First-principles data

Q: What does MACE-MPA-0 (machine-learned potential) give for Tl4MnSnF12 [R-3m] (+0.5% biaxial strain in the (0001) plane)?
A: The V/N is 19.9 Å^3/atom.

Task: estimate the mBEEF result for B4NP2As [P3m1].
Answer: computed smallest valence-to-conduction band gap at the same k-point 0.367 eV

Q: What does rev-vdW-DF2 give for the titanium vanadium selenide Ti2VSe6 [C2/m]?
A: The V/N is 21.5 Å^3/atom.

Task: estimate the DFT-PBEsol result for Heusler Co2MnGa [Fm-3m] (-1.6% uniaxial strain along [110]).
Answer: V/N 11.1 Å^3/atom

Task: estimate the DFT-PBEsol result for the cadmium mercury zinc sulfide Cd3Hg2ZnS6 [P3m1].
Answer: stiffness matrix element C13 47.00 GPa, stiffness matrix element C33 106.3 GPa, stiffness matrix element C44 15.64 GPa, Poisson's ratio νH in the Hill approximation 0.370, longitudinal sound velocity vl (polycrystalline) 3.886 km/s and transverse elastic wave velocity in the polycrystal 1.766 km/s

Task: estimate the DFT (r2SCAN) result for Mg3STe2 [Imm2].
Answer: computed E_gap 2.59 eV

Q: What does DFT-PBEsol give for the cerium iron silicide CeFeSi2 [Cmcm]?
A: The V/N is 16.5 Å^3/atom.

Task: estimate the AM05 result for CH5NS2 [Pc] (at 4 GPa).
Answer: computed smallest valence-to-conduction band gap at the same k-point 1.247 eV

Task: estimate the MACE-MPA-0 (machine-learned potential) result for LiMgPtPb intermetallic [F-43m] (remark: without LO-TO splitting).
Answer: highest optical phonon frequency at Γ 293 1/cm

Task: estimate the BEEF-vdW result for Mn2Co2Ni3 intermetallic [Cmmm] (remark: not the ground state).
Answer: magnetization M 1.65 Bohr magnetons per atom

Task: estimate the DFT-PBEsol result for the yttrium palladium antimonide YPd2Sb [P6_3/mmc].
Answer: V/N 19.6 Å^3/atom

Q: What does DFT-PBEsol give for the lead cadmium tin selenide Pb2Cd2SnSe5 [P-1] (P-1 atomic arrangement with 60% mixed pairs)?
A: The V/N is 25.5 Å^3/atom.

Q: What does DFT (r2SCAN) give for AuAlSnSe4 [I-4]?
A: The electron effective mass is 0.14 m_0.

Task: estimate the DFT (r2SCAN) result for V2Re7 [P-3m1] (-2.4% biaxial strain in the (0001) plane, other dimensions held).
Answer: N(E) within ~0.2 eV of EF 0.706 states/eV per atom, strain energy per atom 44.73 meV per atom and mean in-plane stress σ∥ (positive = tensile) -22.00 GPa

Task: estimate the HSE06+D3 result for C2H5NO2 [P21] (at 4 GPa).
Answer: ρ 1.845 g/cm3, mean nearest-neighbour (NN) spacing 1.116 Å and minimum nearest-neighbour distance for H 1.024 Å

Task: estimate the MS2 result for the francium chromium sulfide FrCrS2 [R-3m].
Answer: hole effective mass mh* harmonically averaged over directions 0.707 m_0 and largest on-site spin moment 2.980 μB

Task: estimate the mBEEF result for Al3BNP3 [Cm] (+2% biaxial strain in the (010) plane, other dimensions held).
Answer: computed E_gap 0.47 eV

Q: What does PET-OMat-S (machine-learned potential) give for YLuAu6 intermetallic [Pmm2] (-0.75% uniaxial deformation along [001])?
A: The V/N is 19.7 Å^3/atom.

Task: estimate the MACE-MPA-0 (machine-learned potential) result for Rb2Al2PbSn intermetallic [P4mm].
Answer: shear modulus (VRH average) 10.02 GPa, polycrystalline Young's modulus (Hill) 25.11 GPa, stiffness matrix element C11 32.24 GPa, stiffness matrix element C12 9.58 GPa, stiffness matrix element C13 11.29 GPa and stiffness matrix element C33 24.14 GPa

Task: estimate the DFT (r2SCAN) result for CePtSi [I41md] (at 4.5 GPa).
Answer: R(589 nm) 55.89 %, n(589 nm) 2.499, extinction coefficient at 589 nm 3.228, n(193 nm) 1.634 and extinction coefficient at 193 nm 2.077

Task: estimate the PET-MAD-S 1.6 (machine-learned potential) result for Ga6As3P2Sb [Cm].
Answer: V/N 23.0 Å^3/atom

Task: estimate the WC result for Sc2SbSe [R-3m] (keeping the Sc2SbTe lattice).
Answer: computed E_gap 0.00 eV

Q: What does vdW-DF-cx give for Al [Fm-3m]?
A: The stiffness matrix element C44 is 34.61 GPa, the Poisson's ratio νH in the Hill approximation is 0.331, the longitudinal sound velocity vl (polycrystalline) is 6.779 km/s, the transverse elastic wave velocity in the polycrystal is 3.406 km/s and the Debye temperature from elastic wave velocities is 447.2 K.
In the lab, it shows a C44 of 28.5 GPa (fcc), a Poisson's ratio of 0.34 (bulk), a longitudinal speed of sound of 6.4 km/s (plate (bulk) velocity), a transverse speed of sound of 3.12 km/s (by resonant ultrasound spectroscopy, on an annealed polycrystal) and a Debye temperature of 385 K (calorimetric).

Task: estimate the DFT (r2SCAN) result for the ruthenium iron zinc carbide RuFe2ZnC [P4/mmm] (P = 5 GPa).
Answer: magnetization M 0.88 Bohr magnetons per atom